Calculated properties

FeRh4Ge2 (I4/mmm) was studied in DFT (r2SCAN), where its atomic volume equals 13.8 Å^3/atom.
BiHf15N8 (Imm2) was studied in DFT (r2SCAN), where its atomic volume equals 15.7 Å^3/atom.
Within r²SCAN+rVV10, trigonal HfMg₂N₂ (P3̄m1) is found to have an atomic volume of 13.3 Å^3/atom.
Within DFT (r2SCAN), tetragonal Zn₂TcTi₃ (P4/mmm) is found to have an atomic volume of 15.3 Å^3/atom.
Within r²SCAN+U, hexagonal Sn₃Mn₂O₈ (P6₃mc) is found to have an atomic volume of 12.8 Å^3/atom.
Experiment gives Ru4Cu3NaO12 (Im-3) a volume of 10.16 Å³/atom (diffraction). Within DFT (r2SCAN), quadruple perovskite Ru₄Cu₃NaO₁₂ is found to have an atomic volume of 10.1 Å^3/atom.
Within HSE06+D3, triclinic PbPd₈O₄₀Se₁₅ (P1) is found to have an atomic volume of 14.6 Å^3/atom.
Within HSEsol, monoclinic In₈Ag₈Te₇Se₈I (C2) is found to have an atomic volume of 30.3 Å^3/atom.
monoclinic NbCuTe₂ (P2₁/m) was studied in r²SCAN+rVV10, where its atomic volume equals 22.3 Å^3/atom.
Sr4Al2O6(O2) (P21/c) was studied in DFT (r2SCAN), where its atomic volume equals 14.7 Å^3/atom.
hexagonal SnCuGd (P6₃mc) was studied in DFT (r2SCAN), where its atomic volume equals 22.0 Å^3/atom.
Within DFT (r2SCAN), GdCu5Al7 (Imm2) is found to have an atomic volume of 14.7 Å^3/atom.
Experimentally, Ba2CuO2Cl (R-3m) has a volume of 24.99 Å³/atom (diffraction). Ba2CuO2Cl (R-3m) was studied in DFT (r2SCAN), where its atomic volume equals 25.0 Å^3/atom.
hexagonal ScCsS₂ (P6₃/mmc) was studied in DFT (r2SCAN), where its atomic volume equals 25.9 Å^3/atom.
Measurements on CrVO4 (Cmcm) find a volume of 11.38 Å³/atom (diffraction). Within DFT (r2SCAN), orthorhombic CrVO4 (Cmcm) is found to have an atomic volume of 11.4 Å^3/atom.
InZr₂N MAX phase was studied in DFT (r2SCAN), where its atomic volume equals 17.5 Å^3/atom.
hexagonal Bi₃GaNd₅ (P6₃/mcm) was studied in r²SCAN+rVV10, where its atomic volume equals 29.2 Å^3/atom.
Within hybrid DFT (HSE06), Na3GaS3 (P21/c) is found to have an atomic volume of 22.8 Å^3/atom.
tetragonal SnZrY (P4/nmm) was studied in DFT (PBEsol), where its atomic volume equals 25.3 Å^3/atom.
Within DFT (r2SCAN), orthorhombic Au₁₅Ag₂₀Ti (Pmm2) is found to have an atomic volume of 17.4 Å^3/atom.
Au3TaTe4 (P-43m) was studied in r²SCAN+rVV10, where its atomic volume equals 30.1 Å^3/atom.
Within r²SCAN+rVV10, tetragonal Sr₈P₅F (I4̄) is found to have an atomic volume of 27.4 Å^3/atom.
In the lab, ZrPbO3 (Amm2) shows a volume of 14.36 Å³/atom (diffraction). Within r²SCAN0, orthorhombic ZrPbO₃ (Amm2) is found to have an atomic volume of 14.4 Å^3/atom.
Within DFT (r2SCAN), Sr4Nb3O10 (I4/mmm) is found to have an atomic volume of 13.8 Å^3/atom.
rhombohedral HgBiO₃ (R3) was studied in r²SCAN+rVV10, where its atomic volume equals 14.7 Å^3/atom.
In experiments on YMoB4 (Pbam), the volume is 10.51 Å³/atom (diffraction). Within r²SCAN+rVV10, YMoB4 (Pbam) is found to have an atomic volume of 10.6 Å^3/atom.
Within DFT (r2SCAN), monoclinic RuPr₃Si₃ (C2/m) is found to have an atomic volume of 22.9 Å^3/atom.
In the lab, FeSc3C4 (Immm) shows a volume of 11.16 Å³/atom (293 K, diffraction). orthorhombic FeSc₃C₄ (Immm) was studied in DFT (r2SCAN), where its atomic volume equals 11.2 Å^3/atom.
Measurements on Cu9Mn3Pr2As7 (P-6) find a volume of 16.13 Å³/atom (173 K, diffraction). Within DFT (r2SCAN), hexagonal Cu₉Mn₃Pr₂As₇ (P6̄) is found to have an atomic volume of 16.1 Å^3/atom.
Within r²SCAN+rVV10, tetragonal TiPb₉O₁₁ (P4) is found to have an atomic volume of 18.1 Å^3/atom.
Within DFT (r2SCAN), cubic NiFe₆₄Si₆₃ (Pm3̄m) is found to have an atomic volume of 10.1 Å^3/atom.
trigonal WPt₁₇O₃₆ (P3̄m1) was studied in optB86b-vdW, where its atomic volume equals 11.8 Å^3/atom.